When the (100) surface of LaAg2Sn2 in I4/mmm (4.5 Å film) is calculated with HSE12 (remark: doubtful), the density of states within about 0.2 eV of the Fermi energy is 0.263 states/eV per atom.

When Rh₂CoSn in No. 139 is calculated with MS1, the density of states within about 0.2 eV of the Fermi energy is 0.421 states/eV per atom, the mean magnitude of the group velocity on the Fermi surface is 6.152 10⁵ m/s, the DOS spin polarization near EF is 12.32 % and the largest atomic spin magnetic moment is 2.004 Bohr magnetons.

Measurements on UPdSn (antiferromagnetic phase, P63mc) find an ordered moment of 2 μB (for U). When UPdSn in P63/mmc is calculated with PBEsol+SOC, the density of states within about 0.2 eV of the Fermi energy is 1.569 states/eV per atom, the largest atomic spin magnetic moment is 2.168 Bohr magnetons and the maximum absolute local orbital moment is 1.230 Bohr magnetons.

When TiCu₂Al₄ in No. 160 is calculated with PBEsol, the density of states within about 0.2 eV of the Fermi energy is 0.499 states/eV per atom.

We ran PBEsol on Sr₂Ti₂Bi₂OF₂ in No. 139 and found that its density of states within about 0.2 eV of the Fermi energy is 0.388 states/eV per atom.

We ran optB86b-vdW on the Rh₂Pt(0001) surface in No. 164 (19.9 Å thick film) and found that its density of states within about 0.2 eV of the Fermi energy is 1.740 states/eV per atom.

When the Pd₃AuZn₄(110) surface in No. 123 (6.1 Å thick film) is calculated with r2SCAN, the density of states within about 0.2 eV of the Fermi energy is 0.327 states/eV per atom.

We ran HISS on the CrPd₄(110) surface in No. 87 (12.9 Å thick film) (remark: not the ground state) and found that its density of states within about 0.2 eV of the Fermi energy is 0.306 states/eV per atom, its DOS spin polarization near EF is -23.41 % and its largest atomic spin magnetic moment is 3.622 Bohr magnetons.

We ran LDA on the half-Heusler CaAuBi(110) surface (19.4 Å thick film) and found that its density of states within about 0.2 eV of the Fermi energy is 0.143 states/eV per atom.

We ran rev-vdW-DF2 on the Hf₅Te₄(110) surface in No. 87 (22.5 Å thick film) and found that its density of states within about 0.2 eV of the Fermi energy is 0.541 states/eV per atom.

When the Zr₄NiBi₂(101) surface in No. 140 (9.2 Å thick film) is calculated with PBEsol, the density of states within about 0.2 eV of the Fermi energy is 1.038 states/eV per atom.

We ran HSE06 on the HfTiN(001) surface in No. 12 (14.5 Å thick film) and found that its density of states within about 0.2 eV of the Fermi energy is 0.543 states/eV per atom.

When the YAuCuSi₂(100) surface in No. 119 (10.1 Å thick film) is calculated with HSEsol, the density of states within about 0.2 eV of the Fermi energy is 0.277 states/eV per atom.

When the Hf₂S₃(112̄0) surface in No. 148 (9.1 Å thick film) is calculated with r2SCAN, the density of states within about 0.2 eV of the Fermi energy is 0.334 states/eV per atom.

We ran PBEsol on the (11-20) surface of Ru2Ir2CuAl3 in R-3m (6.3 Å film) and found that its density of states within about 0.2 eV of the Fermi energy is 1.085 states/eV per atom.

When the La₃Ni₂Si₃(110) surface in No. 63 (7.6 Å thick film) is calculated with r2SCAN, the density of states within about 0.2 eV of the Fermi energy is 0.716 states/eV per atom.

When the Ni₃Ge(100) surface in No. 139 (9.0 Å thick film) is calculated with rev-vdW-DF2, the density of states within about 0.2 eV of the Fermi energy is 0.942 states/eV per atom.

We ran PBEsol on the (100) surface of Sc4CS3 in I4/mmm (10.1 Å film) and found that its density of states within about 0.2 eV of the Fermi energy is 0.330 states/eV per atom.

When a (100) film of Mn5Ge (about 7 Å thick, with Cu for the outermost Mn) is calculated with HSE12s, the density of states within about 0.2 eV of the Fermi energy is 0.330 states/eV per atom, the DOS spin polarization near EF is -20.77 % and the largest atomic spin magnetic moment is 4.452 Bohr magnetons.

When the VWAsP(010) surface in No. 31 (17.1 Å thick film) is calculated with HSE06, the density of states within about 0.2 eV of the Fermi energy is 0.360 states/eV per atom.

When the Ag₂Cu(110) surface in No. 129 (8.0 Å thick film) is calculated with LDA, the density of states within about 0.2 eV of the Fermi energy is 0.290 states/eV per atom.

Experiment gives DyCu2Si2 (I4/mmm) an ordered moment of 8.3 μB (for Dy). When DyCu₂Si₂ in No. 139 is calculated with SOGGA, the density of states within about 0.2 eV of the Fermi energy is 1.617 states/eV per atom, the DOS spin polarization near EF is -83.74 % and the largest atomic spin magnetic moment is 4.673 Bohr magnetons.

When the L21 Zr₂TiAl(110) surface (4.8 Å thick film) is calculated with HSEsol, the density of states within about 0.2 eV of the Fermi energy is 0.812 states/eV per atom, the DOS spin polarization near EF is 9.32 % and the largest atomic spin magnetic moment is 1.573 Bohr magnetons.

When a (110)-oriented slab of TiMo₂ (t ≈ 11 Å, outermost Ti atoms replaced with Al) is calculated with SOGGA, the density of states within about 0.2 eV of the Fermi energy is 0.910 states/eV per atom.

When the EuPtGe₃(100) surface in No. 107 (6.7 Å thick film) is calculated with HSE06, the density of states within about 0.2 eV of the Fermi energy is 0.315 states/eV per atom, the DOS spin polarization near EF is 12.02 % and the largest atomic spin magnetic moment is 6.950 Bohr magnetons.

We ran r2SCAN+rVV10 on Au3Ag4 in C2/m and found that its density of states within about 0.2 eV of the Fermi energy is 0.252 states/eV per atom.

When a 2D sheet of HfNbS₂Te₂ in No. 10 (1-layer) is calculated with r2SCAN-L, the density of states within about 0.2 eV of the Fermi energy is 0.601 states/eV per atom.

When the Zr₅RuCo₄(101) surface in No. 123 (9.3 Å thick film) is calculated with r2SCAN+rVV10, the density of states within about 0.2 eV of the Fermi energy is 0.613 states/eV per atom, the DOS spin polarization near EF is 23.89 % and the largest atomic spin magnetic moment is 1.526 Bohr magnetons.

We ran r2SCAN on the Ti₂Pd₂Sn(0001) surface in No. 166 (14.2 Å thick film) and found that its density of states within about 0.2 eV of the Fermi energy is 0.549 states/eV per atom, its DOS spin polarization near EF is 47.00 % and its largest atomic spin magnetic moment is 0.910 Bohr magnetons.

We ran BEEF-vdW on the Ba₂La₄Sb₃O₂(101) surface in No. 139 (14.5 Å thick film) and found that its density of states within about 0.2 eV of the Fermi energy is 0.695 states/eV per atom.

When the (100) surface of ZrNbGa in P4/nmm (5.7 Å film) is calculated with r2SCAN+D3(BJ)-ATM, the density of states within about 0.2 eV of the Fermi energy is 1.058 states/eV per atom.

We ran r2SCAN on the AuAsTe(100) surface in No. 12 (11.5 Å thick film) and found that its density of states within about 0.2 eV of the Fermi energy is 0.136 states/eV per atom.